Simulation summary

At the DFT-PBEsol level, Cu2NiSn [Fm-3m] shows a lattice parameter a of 5.977 Å. Experiment gives it a = 5.958 Å (Cu2MnAl type).
At the optB86b-vdW level, U3Si (triuranium silicide) [I4/mcm] shows a lattice parameter a of 5.978 Å and a c-axis lattice parameter of 8.517 Å. In the lab, it shows a = 6.033, c = 8.691 Å (tetragonal, X-ray diffraction).
According to vdW-DF3-opt2, hcp yttrium [P63/mmc] has a lattice parameter a of 3.612 Å and a c-axis lattice parameter of 5.605 Å. Measurements on it find a = 3.64, c = 5.74 Å (hcp, 298 K).
At the OFR2 level, β-dimagnesium silicide shows a lattice parameter a of 6.301 Å. In the lab, it shows a = 6.338 Å (antifluorite, 298 K).
According to vdW-DF3-opt2, α-moly disilicide has a lattice parameter a of 3.211 Å and a c-axis lattice parameter of 7.860 Å. As measured, it has a = 3.2, c = 7.861 Å (tetragonal CaC2 type).
At the PBE0 level, K2CuNbS4 [Fddd] shows a lattice parameter a of 5.577 Å, a length of lattice vector b of 13.339 Å and a c-axis lattice parameter of 23.403 Å. When it is measured, a = 5.585, b = 13.132, c = 23.126 Å (diffraction, on the paper's own axes).
According to DFT (LDA), orthorhombic diantimony triselenide has a lattice parameter a of 11.533 Å, a length of lattice vector b of 3.955 Å and a c-axis lattice parameter of 11.222 Å. In the lab, Sb2Se3 (Pnma) shows a = 11.68 Å (300 K, on the paper's own axes).
According to RPBE, Ta3N5 [Cmcm] has a lattice parameter a of 3.920 Å, a length of lattice vector b of 10.356 Å and a c-axis lattice parameter of 10.396 Å. Experimentally, Ta3N5 (Cmcm) has a = 3.893, b = 10.264, c = 10.264 Å (diffraction, on the paper's own axes).